First-principles data

| crystal | symmetry | system | measured | method | remark | result |
|---|---|---|---|---|---|---|
| AuCu3-type YIn3 | Pm-3m | - | volume = 24.33 Å³/atom (diffraction) | optB88-vdW | - | volume 25.2 Å³/atom |
| CsRbFCl | P4/mmm | - | - | DFT-PBEsol | - | lattice constant a 4.631 Å; lattice constant c 6.188 Å; density 3.414 g/cm³; mean distance to the nearest neighbour 3.094 Å |
| Au10HfCa | P6/mmm | - | - | DFT (LDA) | doubtful: it includes the strain energy of another functional's geometry | formation energy -0.15 eV/atom |
| Ti2CeSi2Sb | P4mm | - | - | MACE-MPA-0 (machine-learned potential) | without LO-TO splitting | highest zone-center phonon frequency 285 cm-1 |
| In2AsP | P-4m2 | (001) plane strained biaxially by +2.4% | - | DFT-PBEsol | without LO-TO splitting | highest zone-center phonon frequency 288 cm-1 |
| Mg6CdSe3Te4 | R3m | - | - | DFT-r2SCAN | - | mean electron effective mass 0.21 m_e |
| Ta3MoO6 | R3 | - | - | DFT-PBEsol | - | density 10.95 g/cm³; mean distance to the nearest neighbour 2.088 Å; lattice constant a 4.825 Å; lattice constant c 16.57 Å; mean distance from the Ta site to its 6 nearest neighbours 2.111 Å |
| CdPO3 | R3 | uniaxial [0001] strain of +2.4%, laterally clamped | - | DFT-PBE | doubtful | mean electron effective mass 1.56 m_e |